Calculated properties

Bi4V2O11 [Cm, #8] / r²SCAN / calculated smallest direct gap including spin–orbit coupling (SOC) 2.74 eV
Sn2TeS3 [C2/m, #12] / r2SCAN+rVV10 / calculated smallest direct gap including spin–orbit coupling (SOC) 0.79 eV
C8H8Cu3I3N6S [P-1] / r2SCAN+rVV10 / calculated smallest direct gap including spin–orbit coupling (SOC) 2.18 eV
AgBi2O3F [P21/m, #11] / r2SCAN+rVV10 / calculated smallest direct gap including spin–orbit coupling (SOC) 1.86 eV
BiZn2VO6 [P-1, #2] / r²SCAN / calculated smallest direct gap including spin–orbit coupling (SOC) 3.00 eV; vs measured: band gap = 2.4 eV (powder, diffuse reflectance)
Ba2BiInS5 [Cmc21, #36] / r2SCAN+rVV10 / calculated smallest direct gap including spin–orbit coupling (SOC) 2.10 eV
AlWO4 [C2/m] / r²SCAN / calculated smallest direct gap including spin–orbit coupling (SOC) 1.43 eV
Sr(SeH)I [P63mc, #186] / r2SCAN+rVV10 / calculated smallest direct gap including spin–orbit coupling (SOC) 3.66 eV